Computed values

We ran r2SCAN meta-GGA on RuTaO5 (Pbam) and found that its cell volume per atom is 12.0 Å³ per atom.

We ran r²SCAN+rVV10 on MoNi3As3 (Pbam) and found that its cell volume per atom is 14.1 Å³ per atom.

We ran r2SCAN meta-GGA on PtMn2 (Cmmm) and found that its cell volume per atom is 14.7 Å³ per atom.

We ran DFT (PBEsol) on Sn2SrAs2 (R-3m) and found that its cell volume per atom is 27.1 Å³ per atom. Experiment gives Sn2SrAs2 (R-3m) a volume of 27.27 Å³/atom (diffraction).

When Sc4FeMn3Cu4Lu4O20 (P1) is calculated with r²SCAN+U, the cell volume per atom is 12.5 Å³ per atom.

We ran r²SCAN+U on barium cuprate (BaCuO2) (Pnma) and found that its cell volume per atom is 16.1 Å³ per atom.

We ran r²SCAN+U+rVV10 on Cu7Ni2H6Si12CO38 (P-1) and found that its cell volume per atom is 10.8 Å³ per atom.

When FeGeTe3 (Pmn2_1) is calculated with r²SCAN+rVV10, the cell volume per atom is 24.2 Å³ per atom.

When CrNbO5 (Pbcm) is calculated with r²SCAN+U+rVV10, the cell volume per atom is 11.3 Å³ per atom.

We ran HSE06 hybrid DFT on Fe2GeO5 (P-1) and found that its cell volume per atom is 11.1 Å³ per atom.

We ran r²SCAN+rVV10 on MnCo3Se4 (P-3m1) and found that its cell volume per atom is 17.9 Å³ per atom.

We ran r2SCAN meta-GGA on AlLaSr (P-4m2) and found that its cell volume per atom is 39.0 Å³ per atom.